With PET-OMat-S (machine-learned potential), we obtain for SmRu2Ge2 (I4/mmm) a volume per atom of 18.3 A^3/atom. In the lab, it shows a volume of 17.88 Å³/atom (diffraction). With PET-OMat-S (machine-learned potential), we obtain for Nb6SnPb (Pm-3) a volume per atom of 19.2 A^3/atom. With r2SCAN, we obtain for ordered Sr0.5Ca0.5Mg0.25Zn0.75 (Fmmm) a volume per atom of 28.4 A^3/atom. With PBEsol, we obtain for Y2Sc3 (I4/mmm) a volume per atom of 26.4 A^3/atom. Calculations on Ca4FeMnNiC5 (Cm) with r2SCAN (remark: doubtful) yield a volume per atom of 16.3 A^3/atom. With r2SCAN, we obtain for Ta3S4 (P63/m) a volume per atom of 19.2 A^3/atom. With PBEsol, we obtain for Ta5Ni (Cmmm) a volume per atom of 16.5 A^3/atom. With r2SCAN, we obtain for Ni3Ag5 (Cmmm) a volume per atom of 14.7 A^3/atom. Calculations on ordered Sr2Si0.5Ge0.5O4 (Cmmm) with MACE-MPA-0 (machine-learned potential) yield a volume per atom of 12.9 A^3/atom. Calculations on ZrTaC (C2/m) with r2SCAN yield a volume per atom of 15.4 A^3/atom. Calculations on ordered Hf0.2Zr0.8Se2 (C2/m) with r2SCAN+D3(BJ) yield a volume per atom of 25.5 A^3/atom. With r2SCAN, we obtain for Ag3AuHg2O8 (P-1) a volume per atom of 13.0 A^3/atom. With PET-OMat-S (machine-learned potential), we obtain for LaPtAuAl5 (Imm2) a volume per atom of 19.2 A^3/atom. With SevenNet-l3i5 (machine-learned potential), we obtain for Zr3MnAl3Si2 (P-62m) a volume per atom of 16.9 A^3/atom. With PBEsol, we obtain for Ir7NiSn2Ge2 (Cm) a volume per atom of 14.9 A^3/atom. With SOGGA, we obtain for W2PdPt5 (C222) a volume per atom of 14.8 A^3/atom.